First-principles data

PbSnSe<sub>2</sub> (100) surface (space group P4/nmm, no. 129), film thickness 6.5 Å
functional: MS0
electron affinity χ: 4.03 eV

beta-InSe (space group P63/mmc), sheet, 2 layers
functional: HSE06@PBE
electron affinity χ: 4.31 eV
measured: InSe (layered, R3m): electron affinity 4.45 eV (few layers)

InAl4PSb4 (space group I-4), (100) surface, 9.6 Å film
functional: GGA-PBEsol
electron affinity χ: 4.30 eV

PbGeI<sub>4</sub> (space group C2/m, no. 12), isolated sheet, 1 ML
functional: r2SCAN+rVV10
electron affinity χ: 3.75 eV

MgCdTe<sub>2</sub> (11-20) surface (space group R3m, no. 160), film thickness 6.9 Å
functional: DFT-LDA
electron affinity χ: 3.66 eV

GaO (010) surface (space group Immm, no. 71), film thickness 9.9 Å
functional: OFR2
electron affinity χ: 3.23 eV

Ba<sub>3</sub>In<sub>2</sub>O<sub>4</sub>S<sub>2</sub> (101) surface (space group I4/mmm, no. 139), film thickness 8.4 Å
functional: GGA-PBEsol
electron affinity χ: 4.04 eV

BrCl2RbSr (space group #127), (101) face, 9.4 Å thick film
functional: r²SCAN
electron affinity χ: 1.92 eV